{"formula": "rhombohedral Y₂Co₃Al", "sg": "R3̄m", "xc": "r²SCAN", "cell volume per atom [Å^3/atom]": 16.8}
{"formula": "tetragonal ScHfCuZn", "sg": "P4/nmm", "xc": "r²SCAN", "cell volume per atom [Å^3/atom]": 17.5}
{"formula": "hexagonal Eu₂PdSi₃", "sg": "P6/mmm", "xc": "r²SCAN", "cell volume per atom [Å^3/atom]": 21.4, "measured": "volume = 21.77 Å³/atom (diffraction)"}
{"formula": "monoclinic SrN", "sg": "C2/m", "xc": "r²SCAN", "cell volume per atom [Å^3/atom]": 21.4}
{"formula": "TaCoSi", "sg": "Cmcm", "case": "no spin", "xc": "r²SCAN", "cell volume per atom [Å^3/atom]": 12.7}
{"formula": "tetragonal Zr₂Ta₇S", "sg": "P4/nmm", "case": "spin polarisation off", "xc": "PBE", "cell volume per atom [Å^3/atom]": 18.9}
{"formula": "tetragonal NaTl₃S₄", "sg": "I422", "xc": "r²SCAN", "cell volume per atom [Å^3/atom]": 25.2}
{"formula": "hexagonal Y₇Rh₃", "sg": "P6₃mc", "xc": "PBE", "cell volume per atom [Å^3/atom]": 26.1}